Computed values

According to r²SCAN, Ba$_2$AlNbO$_6$ [Fm-3m, cubic] has a formation enthalpy of -3.24 eV per atom.
According to r2SCAN+rVV10, antiperovskite Li$_3$OCl has a crystal density of 2.13 g/cm3, an E$_{compound}$ − E$_{competing}$ phases of 24 meV atom⁻¹ and a crystal binding energy relative to isolated atoms of 3.83 eV per atom.
At the r2SCAN, with faces that a learned potential relaxed and DFT didn't level, trigonal SmF$_3$ shows a formation energy of a 5 nm nanoparticle from MLIP-relaxed slabs (no DFT relaxation) of -4.406 eV per atom.
According to r²SCAN, Lu$_5$ScGa$_{10}$O$_{24}$ [I-4c2, tetragonal] has a magnetization M of 0.00 μB/atom.
At the r²SCAN level, YCuSe$_2$ [P3m1, trigonal] shows a crystal density of 5.59 g/cm3, an E$_{compound}$ − E$_{competing}$ phases of 12 meV atom⁻¹ and a crystal binding energy relative to isolated atoms of 4.70 eV per atom. Experiment gives YCuSe2 (trigonal, P-3) a density of 5.57 g/cm³ (X-ray).
According to r²SCAN, BiCd$_2$GaO$_6$ [R3, rhombohedral] has a volume of 12.7 A^3/atom.
At the r2SCAN+rVV10 level, BaGa$_2$SiTe$_6$(110) surface [I422, tetragonal] shows a surface energy γ of 0.34 J/m^2.
According to HSE06 multiphonon and radiative capture in SRH statistics, a 1000 nm layer of Ga$_{21}$In$_{15}$N$_{36}$ (doping concentration 1E18/cm³) with strontium impurities has a common logarithm of the Shockley–Read–Hall recombination lifetime of -8.97 s.
At the r²SCAN level, NdRh2Si2 [I4/mmm] shows a crystal density of 7.97 g/cm3, an E$_{compound}$ − E$_{competing}$ phases of -88 meV atom⁻¹ and a D(E$_F$) of 0.50 per eV per atom.
At the GGA-PBE level, ZrCu$_2$Zn(211) surface [Fm-3m, cubic] shows an electron work function of 4.00 eV.
At the GGA-PBE level, the (221) surface of PaOs3 [Pm-3m] (another cut) shows a surface energy γ of 2.26 J/m^2.
At the r²SCAN level, RaNi$_{12}$B$_6$ [Cmc2$_1$, orthorhombic] shows a magnetization M of 0.00 μB/atom.
According to r²SCAN, Y$_2$O$_2$(CO$_3$) [Cm, monoclinic] has a calculated bandgap energy of 4.80 eV.
At the a hybrid's calculation of manganese's light (HSE06 ΔSCF on r2SCAN+U's structure, scaled to measurement) level, NaSr$_3$SbO$_6$ [R-3c, rhombohedral] shows a Mn⁴⁺ ²E emission energy of 1.84 eV.
At the r²SCAN level, Ru$_2$VSb [Fm-3m, cubic] shows a volume of 15.1 A^3/atom.
At the r2SCAN+rVV10 level, half-Heusler MgPtSb(100) surface shows a surface energy γ of 1.37 J/m^2.
According to r2SCAN+rVV10, LiAgF$_6$ [P-31c, trigonal] has a volume of 12.6 A^3/atom.
At the r²SCAN level, NbPtGe [Pnma, orthorhombic] shows a magnetization M of 0.00 μB/atom.
According to r²SCAN, YIrGa [Pnma] has a calculated bandgap energy of 0.00 eV.
According to r2SCAN+rVV10, Ba$_3$PN(101) surface [Pnma, orthorhombic] has a surface energy γ of 0.70 J/m^2.
At the r2SCAN-D4 level, Cu-[Ga]-CHA zeolite with 1 Ge shows a CO binding energy of 150 kJ mol⁻¹, a N$_2$ binding energy of 69.7 kJ mol⁻¹, a CO$_2$ binding energy of 40.0 kJ mol⁻¹ and a maximum diameter of a sphere that can diffuse through of 3.1 angstrom.
According to VASP (PBEsol), a Σ7(21-30) titanium bicrystal with both Be and Ni at the interface has a grain boundary formation energy of -0.053 J/m^2, an ideal work of separation of 3.89 J/m^2 and an energy change on solute segregation of -0.660 eV per solute.
According to r²SCAN, LiNi$_2$Ga [Fm-3m, cubic] has a calculated bandgap energy of 0.00 eV.
According to our DFT code (r2SCAN), CuGaO2, doped with 10^20.65 cm⁻³ Mg, grown at 1100 °C with anion share 0.8 and copper share 1 (remark: in holes, at the solubility limit) has a log₁₀ of the upper limit on doping in cm⁻³ of 21.50.